Calculated properties

Compound  Space group  Functional  Volume [A^3/atom]  experiment
double perovskite Bi2NiMnO6  P21/c  r²SCAN+U  11.6  -
NdP3O9  C2221  DFT-HSE06  13.6  volume = 13.35 Å³/atom (diffraction)
NiOs2Al3  Cmmm  DFT-r2SCAN  13.0  -
Ag8Cd4MnSn3Se12S4  Cm  r²SCANh  26.6  -
Cu2In2Se3S  C2  DFT-r2SCAN  23.6  -
Y2Zr5Ir3  Cmc21  DFT-r2SCAN  21.9  -
LuFe4Ge2  Pnnm  DFT-r2SCAN  14.6  -
Y16MnW7O48  P1  DFT-r2SCAN  12.9  -
PrIrP  I41md  DFT-r2SCAN  20.2  -
MAX-phase Zr2GaC  -  DFT-r2SCAN  17.0  -
Ca2Pt2Ge  C2/c  DFT-r2SCAN  21.0  -
MoTeSe  P-3m1  r²SCAN+D4  23.2  -
CuAlOS  P4/nmm  DFT-r2SCAN  14.2  -
Bi3GaO6  Cmc21  DFT-r2SCAN  15.4  -
SrNi2(AsO4)2  R-3  r²SCAN+U  12.1  -
GdCuSi  P63/mmc  DFT-r2SCAN  19.1  -